With vdW-DF3-opt1, we obtain for D024 Pt3Ti (0001) (4.5-Å-thick slab) a work function of 5.64 eV. Measurements on Pt3Ti (Pm-3m) find a work function of 5.02 eV (single crystal, (111) face, ultraviolet photoelectron spectroscopy). With r2SCAN+SOC, we obtain for a neutral Pd antisite on the Ag site in AgAuPd6 (space group P4/mmm) (32-site supercell) a density of states within about 0.4 eV of the Fermi level of 1.273 states/eV per atom. Calculations on a neutral B interstitial in Au2CuTe4 (space group C2/m) (28 atoms per supercell, pure elements as reference) with HSE06 hybrid DFT (remark: doubtful: it includes the strain energy of another functional's geometry) yield a formation energy of 2.27 eV. Calculations on Pb2SeTe (100) (space group P4/nmm) (8.9-Å-thick slab) with HSE06 hybrid DFT yield an ionization potential of 4.90 eV. Calculations on Ca-site Cd in HfCaN2 (space group R-3m) (1 of 16 replaced) with DFT (PBEsol) (remark: doubtful: two programs disagree under PBEsol) yield a computed widest gap near the Fermi level of 0.537 eV and a computed gap between filled and empty levels of 0.537 eV. Calculations on Hf-site Zr in MoNb2Hf (space group F-43m) (1 of 8 replaced) with MACE-MPA-0 (machine-learned potential) yield a substitution energy of 0.07 eV. With MS0, we obtain for a neutral Mo antisite on the W site (14-fold site) in MoW2Ta (space group P4mm) (32-site supercell) a density of states within about 0.4 eV of the Fermi level of 0.435 states/eV per atom. Calculations on Ba4SiCl4 (110) (space group C2/m) (13.2-Å-thick slab) with HSE06 hybrid DFT yield a computed band gap of 1.04 eV. With DFT-LDA, we obtain for a neutral vacancy on the Te sublattice (site 3 of 3) in Cd2MgTe3 (space group P21) (24 atoms per supercell, pure elements as reference) (remark: doubtful: it includes the strain energy of another functional's geometry) a formation energy of 3.05 eV. Calculations on a neutral F interstitial in zinc-blende ZnPo (supercell of 32 atoms, under zinc-rich conditions) with r2SCAN meta-GGA yield a formation energy of -2.17 eV. With r2SCAN meta-GGA, we obtain for Zr-site Lu in rock-salt ZrN (space group Fm-3m) (1 of 27 replaced) a density of states within about 0.4 eV of the Fermi level of 0.301 states/eV per atom. Calculations on Pt3Te8 (space group R-3) with MACE-MPA-0 (machine-learned potential) yield a shear modulus (Hill average) of 24.17 GPa, a Young's modulus (Hill average) of 61.30 GPa, an elastic constant C11 of 70.16 GPa, an elastic constant C12 of 29.30 GPa, an elastic constant C13 of 31.66 GPa and an elastic constant C33 of 70.63 GPa. With PBEsol+DMFT, we obtain for Ta2Ti4C5 (space group C2/m) a largest lasting moment of a d shell in the paramagnet of 0.049 μB, a largest instantaneous moment of a d shell of 1.521 μB and a mass enhancement of the quasiparticles of 1.066. Calculations on Bi2Sn4P (10-11) (space group R-3m) (7.4-Å-thick slab) with vdW-DF-cx yield a work function of 4.04 eV. Calculations on Y6C2N (space group C2/m) with r2SCAN+SOC yield a computed band gap of 0.00 eV. Calculations on a neutral vacancy on the N sublattice (site 6 of 8) in RuMo4Ti3N8 (space group Cm) (32-site supercell) with r2SCAN+D3(BJ)+SOC yield a density of states within about 0.4 eV of the Fermi level of 0.334 states/eV per atom.